Simulation summary

Crystal; Space group; System; experimental value; Functional; Remark; Result
trigonal In2PSb; #156; under uniaxial strain of +1.5% in the [0001] direction; -; B3LYP; doubtful: the k-mesh, or the interpolation on it, may be too coarse; theoretical smallest direct gap 0.531 eV
trigonal Ge3Si5; #156; strained +2.25% in shear between [1-100] and [0001]; -; PBE0; -; theoretical band-gap energy 1.82 eV
rhombohedral SrSi2 (strontium disilicide); #166; at the lattice parameters of CaSi2; -; PBEsol; -; "mean nearest-neighbour (NN) spacing 2.618 Å; mean bond length between the Sr site and its 8 nearest neighbours 3.076 Å"
MoSeTe; -; sheet, +4.8% in-plane biaxial strain; -; PBE; -; lowest zone-centre optic mode frequency (negative when imaginary) 128.2 1/cm
In5PAs4; Cm; -4.5% biaxial strain in the (001) plane, other dimensions held; -; GFN1-xTB (tight binding); -; "strain energy E_s 47.23 meV atom⁻¹; mean in-plane stress (negative in compression) -6.684 GPa"
trigonal HgSnSe3; #156; under uniaxial strain of +1.2% in the [11-20] direction; -; PBEsol+D3(BJ); -; DOS within ~0.2 eV of E_F 0.518 states/eV per atom
h-magnesium oxide; -; input structure: wurtzite (B4); MgO (cubic, Fm-3m): static permittivity = 10; LDA; -; static k value 6.7
orthorhombic SrAg2ZrSe4; #35; -; -; r2SCAN; doubtful: it relaxed to a cell whose proportions differ from the given one's by over 8%; ΔH_f -1.18 eV/atom
WMoSe3Te; P3m1; -3.6% biaxial strain in the (0001) plane, other dimensions held; -; HSE06@PBE; -; theoretical band-gap energy 1.03 eV
Al4Te2SeS; P3m1; -; -; PBE+D3(BJ); -; "density 3.705 g/cm³; mean nearest-neighbour (NN) spacing 2.517 Å; lattice constant a 3.859 Å; cell parameter along the c axis 16.48 Å; mean bond length between the Al site and its 4 nearest neighbours 2.540 Å"
Re2MoO9; Cmmm; -; -; LAK; -; theoretical band-gap energy 0.00 eV
B2 CoFe; #221; -; saturation moment per atom = 2.42 μB (ordered alloy); PBE+rVV10L; -; net magnetization 2.27 Bohr magnetons per atom
tetragonal ScAlN2; #123; -; -; PBEsol; without LO-TO splitting; top zone-centre optical mode 630 1/cm
P-gold(I) bromide; -; -; -; GW (G0W0@PBE); -; theoretical smallest direct gap 2.546 eV
RbSn2P3O12; R-3; -0.8% uniaxial strain along [0001]; -; LDA; -; theoretical smallest direct gap 3.559 eV
cubic Si3C5; #215; (001) biaxial strain, ε = -0.75%; -; GFN1-xTB (tight binding); -; "strain energy E_s 1.553 meV atom⁻¹; mean in-plane stress (negative in compression) -3.421 GPa"
rhombohedral GeSi7; #160; (0001) biaxial strain, ε = -0.75%; -; MACE-MPA-0 (machine-learned potential); -; V/N 20.5 Å³/atom
monoclinic Na2Bi2S3Te; #8; -; -; PBEsol+D3; -; electron effective mass m* 0.21 m_e
BiAlS3; P21/m; -; -; PBE; -; theoretical band-gap energy 1.46 eV
In5N2Sb3; I-4m2; -; -; PBE; -; DOS within ~0.2 eV of E_F 0.378 states/eV per atom
monoclinic Cd4SiS6; #9; strained +5.4% in shear between [010] and [100]; -; PBEsol; -; "harmonic mean of the directional hole effective masses 0.782 m_e; strain energy E_s 3.848 meV atom⁻¹; tangential stress 1.011 GPa"
gamma-TiCu; #129; under uniaxial strain of -1.6% in the [100] direction; unstrained TiCu (P4/nmm): volume = 14.22 Å³/atom (diffraction); EAM (force field); -; V/N 14.8 Å³/atom
hexagonal La2Sc2Si3; #187; -; -; PET-OMAD-S (machine-learned potential); -; V/N 28.0 Å³/atom
trigonal Nb4CN3; #164; -2.4% (11-20) biaxial strain, out-of-plane dimension fixed; -; PBE; -; theoretical band-gap energy 0.00 eV
orthorhombic CaPbZr2O6; #38; -; -; MACE-MPA-0 (machine-learned potential); -; lowest zone-centre optic mode frequency (negative when imaginary) 21.39 1/cm
orthorhombic HfNbN2; #40; -; -; PBE; -; ΔH_f -1.35 eV/atom
cubic PbTiO3; Pm-3m; started as Pmmm; -; HSE06; -; theoretical smallest direct gap 2.692 eV
rhombohedral GaSc2In2N5; #160; -; -; PBE; doubtful; harmonic mean of the directional hole effective masses 0.462 m_e
WSSe; -; sheet, +1.5% in-plane biaxial strain; -; MACE-MPA-0 (machine-learned potential); -; "strain energy E_s 5.830 meV atom⁻¹; mean in-plane stress (σ_xx + σ_yy)/2 (negative in compression) 1.982 N/m"
Pb4C3Ge; Amm2; +2% uniaxial strain along [001]; -; PET-OMat-S (machine-learned potential); -; V/N 22.8 Å³/atom
monoclinic Eu2Cd2As3; #12; -; -; PBE+U; -; net magnetization 2.00 Bohr magnetons per atom
trigonal Cd2SeTe; #156; -; -; PBE+D3(BJ); -; bulk modulus K 45 GPa